Calculated properties

Formula	Space group	Case	expt.	Method	Remark	Result
monoclinic As2S3	C2/m	on the lattice of As2Se3	unstrained As2S3 (phase not stated): smallest direct gap = 2.9 eV (single crystal, 10 K, strong direct-transition edge, optical absorption)	HSE06@PBE	-	calculated minimum direct band gap 1.398 eV
m-ZrO2	-	+3% biaxial strain in the (001) plane	unstrained ZrO2 (P21/c): volume = 11.70 Å³/atom (diffraction)	PET-OMAD-S (machine-learned potential)	-	V/N 12.0 Å3/atom
trigonal Mg5CdS3Te3	P3m1	-	-	LDA	-	ΔE_f -1.04 eV atom⁻¹
cubic AlTi4CuSe8	F-43m	-	-	PBE	-	ΔE_f -0.98 eV atom⁻¹
rhombohedral ordered Ga0.4Al0.6As	R3m	-	-	PET-MAD-S 1.6 (machine-learned potential)	without LO-TO splitting	ω_max(Γ) 387 cm⁻¹
hexagonal ordered W0.75Mo0.25Se2	P-6m2	-	-	HSE06	-	calculated band gap 1.42 eV
GeBi2Te4	-	sheet, +2% biaxial strain in its plane	-	HSEsol	doubtful	valence band maximum below the vacuum level 5.73 eV
cubic ordered Ga0.5Al0.5As	F-43m	-	-	r²SCAN+D3(BJ)	doubtful: it includes the strain energy of another functional's geometry	energy relative to the R3m ordering 0.027 meV per atom
trigonal Ga3Ni9Mo2	P-3m1	-	-	PBE	-	max. atomic spin moment m_s 0.000 Bohr magnetons
wurtzite AlN	P63mc	+1.2% uniaxial strain along [11-20]	unstrained AlN (P63mc): volume = 10.43 Å³/atom (diffraction)	MEAM (force field)	-	V/N 10.5 Å3/atom
orthorhombic In2W2PSi	Amm2	-	-	LDA	-	V/N 18.1 Å3/atom
CaPbHf2O6	P4/mmm	-	-	r2SCAN	-	conduction-band effective mass 0.69 m_e
NbSnS3Se	P3m1	-	-	LDA	-	near-Fermi-level density of states (DOS, window half-width ≈ 0.2 eV) 0.419 states/eV per atom
SnGeSiS6	Cc	-	-	PBE	-	conduction-band effective mass 0.57 m_e
CuSn2ZnO4	P4/nmm	-	-	PBE+D3(BJ)	-	ρ_calc 6.126 g cm⁻³; average nearest-neighbor distance 2.049 Å; a 3.848 Å; lattice parameter c 15.76 Å; average of the 4 shortest interatomic distances from the Cu site 1.960 Å
tetragonal BiAsO4	I-4	at 0.5 GPa	-	HSE06	-	calculated minimum direct band gap 4.661 eV